crystal  symmetry  system  lab value  method  remark  result
Sr2AgAu4Sb3  P-4m2  -  -  PBEsol  -  volume per atom 24.1 Å³/atom
tetragonal AgHg2AlTe4  I-42m  6 GPa  -  r2SCAN0  -  volume per atom 29.4 Å³/atom
monoclinic Sr2P2O2S3  C2/m  -  -  MACE-MPA-0 (machine-learned potential)  -  lowest zone-center optical phonon frequency (negative if imaginary) -253.3 cm⁻¹
cubic LiHfPdGa  F-43m  keeping the LiTiPdGa lattice  -  r2SCAN0  -  computed minimum direct energy gap 2.830 eV
GaB2P3  P3m1  -  -  LDA  -  E_form -0.22 eV atom⁻¹
GaNbF6  Fm-3m  -  -  N12  -  computed minimum direct energy gap 3.185 eV
cubic TiNbMoPt  F-43m  -  -  SCAN  -  density of electronic states g(E) within roughly 0.2 eV on either side of the Fermi level 0.882 states/eV per atom; avg. Fermi velocity v_F 3.345 10⁵ m/s
rhombohedral NaLi2As  R3m  -  -  PBEsol  -  electron effective mass 0.10 m_0
VMo  Pm-3m  1 + 1 superlattice  -  LDA  -  E_form -0.13 eV atom⁻¹
B3 beryllium sulfide  -  -  -  HISS  doubtful: it includes the strain energy of another functional's geometry  energy relative to wurtzite -8.40 meV atom⁻¹
monoclinic Hg2InAlBr4  Cm  -  -  r2SCAN  -  E_form -0.93 eV atom⁻¹
MgGeO3  R32  -  MgGeO3 (Pbca): optical gap = 5.68 eV (polycrystal, 295 K, diffuse reflectance)  evGW@r2SCAN  -  computed minimum direct energy gap 6.515 eV
GdSH  P63/mmc  -  -  rev-vdW-DF2+U  -  m_h* (harmonic average over directions) 0.184 m_0; largest on-site spin moment 6.857 Bohr magnetons
tetragonal Pd5Pt3Si4  I-42m  -  -  TM  -  density of electronic states g(E) within roughly 0.4 eV on either side of the Fermi level 0.375 states/eV per atom; alloy formation enthalpy from the I4/mmm parent compounds Pt2Si and Pd2Si -15.51 meV atom⁻¹
tetragonal SnSi5  I-4m2  +3.6% [110] uniaxial strain, lateral dimensions fixed  -  r2SCAN  -  average nearest-neighbor distance 2.438 Å; shortest Sn nearest-neighbour distance 2.576 Å; longest Sn bond length in the first coordination shell 2.576 Å
orthorhombic ordered PtSe0.5S0.5  Fmmm  under uniaxial strain of -2.25% in the [100] direction  -  HSE06  -  lowest zone-center optical phonon frequency (negative if imaginary) 82.05 cm⁻¹